Computed values

crystal & symmetry & case & functional & result & measured \\
\hline
tetragonal Ni3Cu intermetallic & P4/mmm & - & r2SCAN & unit-cell parameter a 2.474 Å; c-axis lattice parameter 7.000 Å; volumetric mass density 9.285 g/cc; average distance from each atom to its closest neighbor 2.449 Å & - \\
zincblende beryllium selenide & F-43m & - & r2SCAN+D3(BJ) & unit-cell parameter a 5.138 Å; volumetric mass density 4.309 g/cc; average distance from each atom to its closest neighbor 2.225 Å; shortest distance between beryllium and a neighbouring atom 2.225 Å & a = 5.139 Å (sphalerite, 298 K), density 4.315 g/cm³ (sphalerite) \\
2H-silicon & - & +1% biaxial strain in the (11-20) plane & HSE06 & unit-cell parameter a 3.855 Å; c-axis lattice parameter 6.393 Å; volumetric mass density 2.283 g/cc; average distance from each atom to its closest neighbor 2.358 Å; distance from silicon to the closest atom in its first coordination shell 2.358 Å; longest Si–neighbour distance in the first coordination sphere 2.387 Å & unstrained Si (phase not stated): density 2.33 g/cm³ (77 K); unstrained Si (δ, hP4, P63/mmc): a = 3.8, c = 6.28 Å (metastable, decompressed from β-Si) \\
rhombohedral strontium nickel fluoride (SrNiF6) & R-3m & -1.5% biaxial strain in the (11-20) plane & r2SCAN & unit-cell parameter a 7.051 Å; c-axis lattice parameter 6.526 Å; volumetric mass density 4.549 g/cc; average distance from each atom to its closest neighbor 1.876 Å; distance from nickel to the closest atom in its first coordination shell 1.770 Å; longest Ni–neighbour distance in the first coordination sphere 1.771 Å & unstrained SrNiF6 (R-3m): a = 7.074, c = 6.656 Å (diffraction) \\
tetragonal titanium niobium antimonide (TiNbSb) & I4mm & - & r2SCAN & unit-cell parameter a 3.546 Å; c-axis lattice parameter 8.870 Å; volumetric mass density 7.817 g/cc; average distance from each atom to its closest neighbor 2.900 Å & - \\
beta-arsenic telluride & R-3m & -0.8% biaxial strain in the (0001) plane & r2SCAN+D3(BJ) & unit-cell parameter a 4.013 Å; c-axis lattice parameter 29.96 Å; volumetric mass density 6.351 g/cc; average distance from each atom to its closest neighbor 2.846 Å; distance from tellurium to the closest atom in its first coordination shell 2.816 Å; longest Te–neighbour distance in the first coordination sphere 2.964 Å & unstrained As2Te3 (R-3m): a = 4.047, c = 29.492 Å (300 K, powder diffraction); unstrained As2Te3 (monoclinic, C2/m): density 6 g/cm³ (single crystal, 293 K) \\
Sn5Si7 & Cm & - & PBEsol & unit-cell parameter a 11.57 Å; b-axis lattice constant 4.099 Å; c-axis lattice parameter 13.77 Å; volumetric mass density 4.029 g/cc; average distance from each atom to its closest neighbor 2.460 Å; interaxial angle β in the conventional cell 94.55 ° & - \\
tetragonal Rh2PtSn intermetallic & P4/mmm & - & r2SCAN & unit-cell parameter a 4.003 Å; c-axis lattice parameter 3.860 Å; volumetric mass density 13.95 g/cc; average distance from each atom to its closest neighbor 2.781 Å & - \\
monoclinic strontium aluminum arsenide (Sr3Al2As4) & C2/c & +1.5% biaxial strain in the (100) plane & r2SCAN & unit-cell parameter a 13.41 Å; b-axis lattice constant 10.63 Å; c-axis lattice parameter 6.955 Å; volumetric mass density 4.130 g/cc; average distance from each atom to its closest neighbor 2.694 Å; distance from arsenic to the closest atom in its first coordination shell 2.479 Å & unstrained Sr3Al2As4 (monoclinic, C2/c): density 4.259 g/cm³ (200 K, from X-ray cell) \\
Ruddlesden–Popper Sr3Ti2O7 & I4/mmm & +0.8% biaxial strain in the (001) plane & r2SCAN & unit-cell parameter a 3.933 Å; c-axis lattice parameter 20.24 Å; volumetric mass density 4.992 g/cc; average distance from each atom to its closest neighbor 2.111 Å; distance from titanium to the closest atom in its first coordination shell 1.942 Å; longest Ti–neighbour distance in the first coordination sphere 1.976 Å & unstrained Sr3Ti2O7 (I4/mmm): a = 3.899, c = 20.4 Å (diffraction) \\
HfSnO4 & Cmmm & -1.5% biaxial strain in the (001) plane & r2SCAN & unit-cell parameter a 6.667 Å; b-axis lattice constant 6.717 Å; c-axis lattice parameter 3.231 Å; volumetric mass density 8.291 g/cc; average distance from each atom to its closest neighbor 2.046 Å; distance from tin to the closest atom in its first coordination shell 2.038 Å & - \\
monoclinic barium platinum phosphide (Ba4PtP) & P2/m & -0.5% biaxial strain in the (010) plane & r2SCAN & unit-cell parameter a 7.845 Å; b-axis lattice constant 4.635 Å; c-axis lattice parameter 7.990 Å; volumetric mass density 4.431 g/cc; average distance from each atom to its closest neighbor 3.125 Å; distance from phosphorus to the closest atom in its first coordination shell 3.138 Å & - \\